How well do first-principles methods describe corundum-type Ti2O3 (R-3c)?

### Debye temperature
| source | value | notes |
|---|---|---|
| HSEsol | 696 K | calculated |
| AM05 | 675 K | calculated |
| DFT (PBEsol) | 671 K | calculated |
| revPBE+D3 | 667 K | calculated |
| PBE0 | 632 K | calculated |
| vdW-DF-cx | 671 K | calculated |
| MACE-MPA-0 (machine-learned potential) | 503.9 K | calculated |
| DFT (PBE) | 665 K | calculated |
| MS2 | 691 K | calculated |
| rVV10 | 661 K | calculated |
| r2SCAN+rVV10 | 699 K | calculated |
| SCAN | 693 K | calculated |
| DFT-LDA | 681 K | calculated |
| r2SCAN meta-GGA | 701 K | calculated |
| expt. | 689.6 K | α-Al2O3 type (trigonal), single crystal, 300 K, from elastic constants, from Hill average moduli, ultrasonic pulse |
| expt. | 674 K | corundum, calorimetric |
| expt. | 691.7 K | α-Al2O3 type (trigonal), single crystal, 296 K, from elastic constants, from Hill average moduli, ultrasonic pulse |

### Band gap
| source | value | notes |
|---|---|---|
| SOGGA11 | 0.00 eV | calculated |
| RPBE+U | 0.00 eV | calculated |
| PBE+U | 0.00 eV | calculated |
| DFT-LDA | 0.00 eV | calculated |
| LDA (VWN) | 0.00 eV | calculated |
| DFT (PBE) | 0.00 eV | calculated |
| revPBE | 0.00 eV | calculated |
| HSE06 hybrid DFT | 0.41 eV | calculated |
| MS1 | 0.00 eV | calculated |
| SCAN+rVV10 | 0.00 eV | calculated |
| PBE0 | 2.50 eV | calculated |
| revPBE+D3 | 0.00 eV | calculated |
| r2SCAN+D4 | 0.00 eV | calculated |
| DFT (PBEsol) | 0.00 eV | calculated |
| expt. | 0.1 eV | corundum, earlier experiment |
| expt. | 0.2 eV | corundum, approximate, semiconducting phase below 390 K |

### Density
| source | value | notes |
|---|---|---|
| DFT (PBEsol) | 4.683 g/cm³ | calculated |
| r2SCAN+rVV10 | 4.66 g/cm³ | calculated |
| r2SCAN meta-GGA | 4.63 g/cm³ | calculated |
| HSE06 hybrid DFT | 4.53 g/cm³ | calculated |
| HSE06+D3 | 4.76 g/cm³ | calculated |
| r2SCANh | 4.59 g/cm³ | calculated |
| DFT (PBE) | 4.53 g/cm³ | calculated |
| HSEsol | 4.67 g/cm³ | calculated |
| expt. | 4.6 g/cm³ | hexagonal, theoretical density |
| expt. | 4486 kg/m³, or 4.486 g/cm³ | corundum, calculated density |
| expt. | 4.58 g/cm³ | corundum type, 298 K |

### Shear modulus
| source | value | notes |
|---|---|---|
| BEEF-vdW | 86.9 GPa | calculated |
| PBE+D3 | 88 GPa | calculated |
| optB86b-vdW | 88.8 GPa | calculated |
| r2SCAN+rVV10 | 97 GPa | calculated |
| DFT (PBE) | 86.8 GPa | calculated |
| r2SCANh | 93.7 GPa | calculated |
| r2SCAN meta-GGA | 97 GPa | calculated |
| SCAN | 95.2 GPa | calculated |
| DFT (PBEsol) | 89 GPa | calculated |
| DFT-LDA | 92.4 GPa | calculated |
| PBE0 | 78.1 GPa | calculated |
| r2SCAN+D3 | 97.8 GPa | calculated |
| AM05 | 90.3 GPa | calculated |
| HSE06 hybrid DFT | 110 GPa | calculated |
| expt. | 94.51 GPa | α-Al2O3 type, 296 K, Hill average of single-crystal constants, ultrasonic pulse |
| expt. | 94.5 GPa | - |

### Longitudinal speed of sound
| source | value | notes |
|---|---|---|
| DFT (PBE) | 8.51 km/s | calculated |
| r2SCAN meta-GGA | 8.83 km/s | calculated |
| LAK | 8.46 km/s | calculated |
| MACE-MPA-0 (machine-learned potential) | 7.779 km/s | calculated |
| AM05 | 8.62 km/s | calculated |
| RPBE | 8.34 km/s | calculated |
| rev-vdW-DF2 | 8.61 km/s | calculated |
| optB86b-vdW | 8.62 km/s | calculated |
| vdW-DF2 | 8.44 km/s | calculated |
| DFT (PBEsol) | 8.65 km/s | calculated |
| BLYP | 8.45 km/s | calculated |
| DFT-LDA | 8.81 km/s | calculated |
| vdW-DF-cx | 8.64 km/s | calculated |
| r2SCAN+rVV10 | 8.86 km/s | calculated |
| expt. | 8.535 km/s | α-Al2O3 type, 296 K, Hill average of single-crystal constants, ultrasonic pulse |

### Transverse speed of sound
| source | value | notes |
|---|---|---|
| SCAN | 4.52 km/s | calculated |
| DFT (PBEsol) | 4.36 km/s | calculated |
| DFT (PBE) | 4.37 km/s | calculated |
| optB88-vdW | 4.41 km/s | calculated |
| revPBE+D3 | 4.35 km/s | calculated |
| r2SCAN+D4 | 4.58 km/s | calculated |
| r2SCAN meta-GGA | 4.58 km/s | calculated |
| MACE-MPA-0 (machine-learned potential) | 3.284 km/s | calculated |
| revPBE | 4.37 km/s | calculated |
| DFT-LDA | 4.38 km/s | calculated |
| LAK | 4.4 km/s | calculated |
| vdW-DF-cx | 4.37 km/s | calculated |
| rVV10 | 4.36 km/s | calculated |
| r2SCAN+U | 4.05 km/s | calculated |
| expt. | 4.543 km/s | α-Al2O3 type, 296 K, Hill average of single-crystal constants, ultrasonic pulse |